{"formula": "(010)-oriented SnGe2Se3 surface", "sg": "Cm, #8", "case": "t_film = 4.0 Å", "xc": "PBEsol", "γ_surf [J m-2]": 0.24}
{"formula": "SnGe3", "sg": "P3m1", "xc": "PBEsol", "lattice parameter along the a axis [angstrom]": 4.154, "lattice constant c [angstrom]": 6.873, "crystallographic density D_x [g/cm^3]": 5.442, "mean nearest-neighbour distance [angstrom]": 2.511, "minimum interatomic distance excluding H atoms [angstrom]": 2.468}
{"formula": "calcite-type GaBO3", "sg": "R-3c", "case": "neutral O vacancy, 40-atom cell, from the pure elements", "xc": "PBEsol", "defect formation enthalpy ΔH_f [eV]": 6.00}
{"formula": "(111)-oriented L12 Ni3Mn surface", "sg": "Pm-3m, #221", "case": "t_film = 6.1 Å", "xc": "PBEsol", "workfunction [eV]": 4.96}
{"formula": "Al2GaB2N5", "sg": "R3m, #160", "case": "C_N (site 3 of 5), 20% C substitution", "xc": "PBE", "calculated HOMO-LUMO energy gap ΔE_HL [eV]": 0.000}
{"formula": "Pt2Si", "sg": "I4/mmm", "case": "neutral Pt vacancy, 24-atom cell", "xc": "PBEsol", "mean density of states in a window of roughly ±0.4 eV centred on E_F [states/eV per atom]": 0.310}
{"formula": "BiCdO2Cl", "sg": "P21/m, #11", "xc": "PBE+D3(BJ)", "average layer spacing d_avg [angstrom]": 5.984}
{"formula": "Hf4N3", "sg": "I4/mmm, #139", "xc": "r2SCAN", "lattice parameter along the a axis [angstrom]": 4.515, "lattice constant c [angstrom]": 9.088, "crystallographic density D_x [g/cm^3]": 13.55, "mean nearest-neighbour distance [angstrom]": 2.225, "min. internuclear distance [angstrom]": 2.181}
{"formula": "NiZnAs2Te2", "sg": "Pmn21", "case": "(100) surface, 4.3 Å film", "xc": "PBE", "γ_surf [J m-2]": 0.26}
{"formula": "W2Ta2CN", "sg": "P2/m, #10", "case": "V_N^0, calculated in a cell of 24 atoms", "xc": "PBEsol", "mean density of states in a window of roughly ±0.4 eV centred on E_F [states/eV per atom]": 0.490}
{"formula": "(101)-oriented PbFCl-type ZrOS surface", "case": "t_film = 9.3 Å", "xc": "PBE0", "calculated minimum direct band gap [eV]": 2.969}
{"formula": "B1 LuS", "case": "Ti_Lu, site fraction 1/16", "xc": "PBEsol", "lattice parameter along the a axis [angstrom]": 5.288, "mean distance between the dopant and its 6 nearest neighbours [angstrom]": 2.582, "lattice volume change on a per-atom basis [%]": -1.069}
{"formula": "orthorhombic VCrO4", "case": "Mo_V, 25% Mo substitution", "xc": "PBE", "net spin magnetization integrated over the cell [μB]": 12.9, "maximum local spin moment [μB]": 2.401}
{"formula": "B2 LuMg", "sg": "Pm-3m, #221", "case": "V_Mg^0, supercell size: 32 atoms, chemical potential limit: Mg-rich", "xc": "r2SCAN", "defect formation enthalpy ΔH_f [eV]": 1.73}
{"formula": "SiGe11", "sg": "P3m1, #156", "case": "In_Si, site fraction 1/4", "xc": "PBE", "remark": "doubtful: the moment doesn't fit the electron count, so bands are partly filled on this k-mesh", "net spin magnetization integrated over the cell [μB]": 0.552, "maximum local spin moment [μB]": 0.025}
{"formula": "Ta2O5", "sg": "Cmmm", "case": "(010) surface, 19.7 Å film", "xc": "LAK", "calculated energy band gap [eV]": 1.53, "experiment": "bulk Ta2O5 (Amm2): band gap 4.0 eV (powder, diffuse reflectance)"}